Simulation summary

formula, space group, system, theory, remark, result, experiment
HfNbBN, R3m, -, PBEsol, -, N(E) within ~0.2 eV of E_F 0.369 states/eV per atom; mean magnitude of the group velocity on the Fermi surface 5.474 10⁵ m/s; G_Hill 158.2 GPa; Young's modulus E in the Hill approximation 393.4 GPa; elastic stiffness c11 452.9 GPa; elastic stiffness c12 151.5 GPa, -
4H-Ag, #194, "(0001) plane strained biaxially by +2%, remaining dimensions unchanged", LDA, without LO-TO splitting, highest optical phonon frequency at Γ 178 1/cm, -
rhombohedral CrCuSi2Te6, #146, -, HSE06+D3(BJ), -, formation energy per atom -0.17 eV/atom, -
tetragonal ZnInGaS4, #82, -, BEEF-vdW, -, mean atomic volume 23.4 Å³/atom, -
trigonal SiS2, #154, 1.5 GPa, HISS, without LO-TO splitting, highest optical phonon frequency at Γ 582 1/cm, "SiS2 (bulk chain structure of edge-sharing tetrahedra, Ibam) at ambient pressure: highest zone-centre phonon = 630 cm⁻¹ (Raman)"
tetragonal MoNb2Ru3, #123, -, PBEsol, -, N(E) within ~0.2 eV of E_F 1.218 states/eV per atom; G_Hill 55.89 GPa; Young's modulus E in the Hill approximation 156.6 GPa; elastic stiffness c11 341.8 GPa; elastic stiffness c12 193.8 GPa; elastic stiffness c13 244.4 GPa, -
rhombohedral Lu2SbTe, #160, -, PBEsol, -, bulk modulus K 67 GPa, -
tetragonal TiNbGa2As2, #99, -, HSE06, -, mean atomic volume 16.8 Å³/atom, -
cubic ScYIr4, #216, -, r2SCAN, -, EPC constant λ 0.464; mean free path of electrons at room temperature 3.074 nm, -
monoclinic AuInTe4, #12, "(001) biaxial strain, ε = +3%", r2SCAN, doubtful: the cell's symmetry or starting geometry may have kept it from a lower structure; without LO-TO splitting, highest optical phonon frequency at Γ 142 1/cm, -
monoclinic InGa3N3As, #8, -, r2SCAN, -, N(E) within ~0.2 eV of E_F 0.043 states/eV per atom, -
cubic ZrRuFePb, #216, at the lattice parameters of ZrRuFeSn, AM05, -, N(E) within ~0.2 eV of E_F 0.235 states/eV per atom; mean magnitude of the group velocity on the Fermi surface 2.323 10⁵ m/s; largest atomic spin magnetic moment 0.000 μB, -
tetragonal B3N2P, #119, "(110) biaxial strain, ε = -1.5%", r2SCAN, -, mean atomic volume 7.5 Å³/atom, -
CaIr2Ge2, I4/mmm, -, LDA, -, mean atomic volume 17.4 Å³/atom, -
Al, Fm-3m, -, WC, -, calculated band gap 0.00 eV, "band gap = 0 eV (a metal, no gap)"
CaTi2Cu3, P4/mmm, on the lattice of CaTi2Ir3, PBEsol, -, mean distance to the closest neighbouring atom 2.681 Å; average first-shell bond length around the Cu site 2.748 Å, -